According to DFT (PBE), FeNiO$_2$ (Imma, No. 74) has a theoretical density of 6.224 g/cm3, a mean distance to the closest neighbouring atom of 2.117 Å, a cell length a of 6.020 Å, a b of 8.572 Å and a lattice parameter c of 6.061 Å.
At the rigid-ion Morse (force field) level, CoZn$_5$O$_6$ (Cm, No. 8) (remark: not the ground state) shows an isotropic shear modulus μ (Hill approximation) of 37.95 GPa, a Young's modulus E in the Hill approximation of 104.7 GPa, a Voigt-Reuss-Hill Poisson ratio ν$_{VRH}$ of 0.380, a polycrystalline longitudinal sound velocity of 5.852 km s⁻¹, a transverse elastic wave velocity in the polycrystal of 2.579 km s⁻¹ and a Debye temperature Θ$_D$ from the average sound velocity of 381.9 K.
At the WC level, HfTiGe2 (Pmma) (-2.4% uniaxial strain along [001]) shows a D(E) averaged from about 0.2 eV below to about 0.2 eV above E$_F$ of 0.487 states/eV per atom.
At the PET-MAD-S 1.6 (machine-learned potential) level, Ga$_2$AlBP$_4$ (Pm, No. 6) (-1.5% biaxial strain in the (001) plane) shows an atomic volume of 18 Å^3/atom.
According to PBE0, 2H-SiGe has a calculated direct band gap of 1.839 eV.
According to SevenNet-l3i5 (machine-learned potential), Rb$_6$ScAlO$_6$ (Cm, No. 8) (remark: without LO-TO splitting) has a top zone-centre optical mode of 668 cm^-1.
According to DFT-LDA, K$_3$TaNb$_2$O$_9$ (P4mm, No. 99) has an electron effective mass of 0.40 m_0.
According to Stillinger-Weber (force field), HgZnSeTe (R3m, No. 160) (+2% uniaxial strain along [11-20], other dimensions held) (remark: without LO-TO splitting) has a top zone-centre optical mode of 286 cm^-1.
According to DFT (PBEsol), Lu$_2$GaAlO$_6$ (R3, No. 146) has an atomic volume of 11 Å^3/atom.
At the rSCAN level, epsilon-TiH$_2$ (-0.8% biaxial strain in the (001) plane) shows a D(E) averaged from about 0.2 eV below to about 0.2 eV above E$_F$ of 0.398 states/eV per atom and a mean magnitude of the group velocity on the Fermi surface of 2.421 10⁵ m/s.
According to DFT (PBEsol), In$_3$As$_2$Sb (I$\bar{4}$m2, No. 119) has a ΔE$_f$ of -0.1 eV per atom.
According to MEAM (force field), MnFe$_3$ (C2/m, No. 12) (remark: without LO-TO splitting) has a top zone-centre optical mode of 247 cm^-1.
At the MACE-MPA-0 (machine-learned potential) level, Ag$_2$BiPO$_6$ (R3, No. 146) shows a ΔE$_f$ of -1.1 eV per atom.
At the DFT (PBE) level, LiAuO (I4/mmm, No. 139) (on the lattice of LiAgO) shows a lowest optical phonon frequency at Γ (imaginary shown as negative) of 54.12 cm^-1.
According to DFT (PBE), Ge$_3$Sn$_3$N$_8$ (Pm, No. 6) has an atomic volume of 15 Å^3/atom.
At the HSE06 hybrid DFT level, BaPbSn2O6 (I4mm) shows a calculated direct band gap of 2.760 eV.
According to DFT (PBEsol), Pt2Si (P-62m) (-1.5% biaxial strain in the (0001) plane) has an atomic volume of 14 Å^3/atom. In the lab, unstrained Pt2Si (I4/mmm) shows a volume of 15.49 Å³/atom (diffraction).
At the DFT (PBEsol) level, VW$_2$N$_3$ (Amm2, No. 38) (+6.75% shear strain between [010] and [100]) shows a D(E) averaged from about 0.2 eV below to about 0.2 eV above E$_F$ of 0.497 states/eV per atom.
According to DFT (PBEsol), K$_2$Na$_2$OBr$_2$ (I4/mmm, No. 139) has a calculated direct band gap of 1.141 eV.
At the DFT (PBE) level, SnSi5Ge6 (C2) shows a lowest optical phonon frequency at Γ (imaginary shown as negative) of 75.27 cm^-1.
According to DFT (PBE), CuZr (Pm-3m) (+1.5% biaxial strain in the (111) plane) (remark: doubtful) has a D(E) averaged from about 0.2 eV below to about 0.2 eV above E$_F$ of 1.249 states/eV per atom.
According to rigid-ion Morse (force field), CrFeO$_3$ (R$\bar{3}$, No. 148) (+1.2% uniaxial strain along [0001]) has an atomic volume of 10 Å^3/atom.
According to DFT (PBEsol), Co$_2$NiSi$_6$ (Immm, No. 71) has an atomic volume of 13 Å^3/atom.
According to PET-MAD-S 1.6 (machine-learned potential), WTiRu2O8 (P2/m) (+1.5% uniaxial strain along [001]) has an atomic volume of 11 Å^3/atom.
According to DFT (PBEsol), Sn$_2$HfZrO$_6$ (P4/mmm, No. 123) (remark: doubtful) has a directionally averaged hole effective mass (harmonic mean) of 0.376 m_0.
At the WC level, Y2GeSiO7 (Cm) shows an electron effective mass of 0.47 m_0.
According to MACE-MPA-0 (machine-learned potential), SnO$_2$ (P3$_1$21, No. 152) has a lowest optical phonon frequency at Γ (imaginary shown as negative) of 75.67 cm^-1.
At the DFT-LDA level, HfZrSe3Te (P3m1) (-0.5% biaxial strain in the (0001) plane) shows a D(E) averaged from about 0.2 eV below to about 0.2 eV above E$_F$ of 0.201 states/eV per atom.
At the r2SCAN meta-GGA level, GeSi$_3$ (C2, No. 5) shows a ΔE$_f$ of 0.2 eV per atom.
According to DFT (PBE), CoPtPdMn (Pmmm, No. 47) (-2.4% uniaxial strain along [010]) has a D(E) averaged from about 0.4 eV below to about 0.4 eV above E$_F$ of 1.024 states/eV per atom, a largest single-site spin moment (m$_{max}$) of 3.532 μB, an elastic strain energy of 3.554 meV per atom and a uniaxial normal stress (compression negative) of -3.335 GPa.
At the DFT (PBEsol) level, KLaTiO$_4$ (P4/nmm, No. 129) (-1% biaxial strain in the (001) plane) shows an atomic volume of 14 Å^3/atom. When unstrained KLaTiO4 (P4/nmm) is measured, the volume is 14.20 Å³/atom (298 K, diffraction).
At the DFT (PBE) level, La$_2$O$_3$ (P6/mmm, No. 191) (started as P-62m) shows a theoretical density of 4.692 g/cm3, a mean distance to the closest neighbouring atom of 2.465 Å, a cell length a of 6.367 Å, a lattice parameter c of 3.285 Å and a min. NN distance for La of 2.465 Å. When La2O3 (P-3m1) is measured, the density is 6.58 g/cm³.